compound & symmetry & case & method & result & lab value \\
\hline
CoPd8 & I4/mmm & - & r²SCAN & calculated density 11.48 g/cm³; energy above the convex hull of competing phases -12 meV/atom; crystal binding energy relative to isolated atoms 4.19 eV/atom; electronic density of states at the Fermi level N(E$_F$) 0.97 per eV per atom & - \\
LiSiB & Pnma & no spin & r²SCAN & formation energy from the elements -0.09 eV/atom & - \\
iron oxyhydroxide & Pnnm & - & GGA-PBE & shear modulus G 86 GPa; elastic modulus 219 GPa & - \\
W2Mo2B3 & Imm2 & - & r²SCAN & volume 11.4 Å³ per atom & - \\
IrTeBr & Pnma & - & optB86b-vdW & calculated density 8.99 g/cm³ & - \\
PbU$_2$O$_4$Cl$_4$ & P2$_1$/m & - & r2SCAN+rVV10 & bulk modulus B$_0$ 46 GPa & - \\
NaBiW2O8 & P2/c & - & HSE & net magnetic moment μ 0.00 μ_B/atom & - \\
K$_2$LiFeO$_4$ & C2 & - & r²SCAN & net magnetic moment μ 0.00 μ_B/atom & - \\
anti-K2NiF4-type Ba$_4$As$_2$O & - & - & r2SCANh & theoretical lowest direct bandgap 1.41 eV; calculated density 5.16 g/cm³; energy above the convex hull of competing phases -21 meV/atom & - \\
Na$_2$ZrS$_3$ & C2/m & - & rev-vdW-DF2 & calculated density 3.10 g/cm³ & - \\
Cr2ReO6 & P-31m & - & r²SCAN & shear modulus G 143 GPa; elastic modulus 362 GPa & - \\
sodium auride & Fd-3m & - & GGA-PBE & volume 20.6 Å³ per atom & - \\
Mn2YB2 & I4/mmm & - & GGA-PBE & calculated density 6.07 g/cm³; energy above the convex hull of competing phases 67 meV/atom; crystal binding energy relative to isolated atoms 5.26 eV/atom; electronic density of states at the Fermi level N(E$_F$) 0.50 per eV per atom & - \\
KNaBe$_2$N$_2$ & Aea2 & - & GGA-PBE & net magnetic moment μ 0.00 μ_B/atom & - \\
CuPtTe$_2$Cl & P3m1 & - & r2SCAN+rVV10 & net magnetic moment μ 0.00 μ_B/atom & - \\
CaEu2BN3 & P4/mmm & - & r²SCAN & volume 15.5 Å³ per atom & - \\
USbN & P4/nmm & - & r2SCAN+rVV10 & formation energy from the elements -1.18 eV/atom & - \\
RbCoO$_2$ & Pca2$_1$ & - & r2SCAN+U & theoretical lowest direct bandgap 1.98 eV & - \\
Na3Tl2OsO6 & C2/m & - & r²SCAN & calculated density 7.48 g/cm³; energy above the convex hull of competing phases 27 meV/atom; crystal binding energy relative to isolated atoms 4.02 eV/atom; electronic density of states at the Fermi level N(E$_F$) 0.26 per eV per atom & - \\
Mn$_5$Si$_2$P & I4/mcm & - & r²SCAN & formation energy from the elements -0.35 eV/atom & - \\
LaRuC & P4/nmm & spin-restricted & GGA-PBE & calculated density 7.09 g/cm³; crystal binding energy relative to isolated atoms 6.29 eV/atom; electronic density of states at the Fermi level N(E$_F$) 1.05 per eV per atom & - \\
Sr$_2$NiIr$_3$ & P6$_3$/mmc & - & r²SCAN & formation energy from the elements -0.22 eV/atom & - \\
LiMn2SnSe4 & I-42m & - & GGA-PBE & net magnetic moment μ 0.00 μ_B/atom & - \\
LuCuS$_2$ & Pnma & - & HSE & volume 20.1 Å³ per atom & volume = 20.06 Å³/atom (diffraction) \\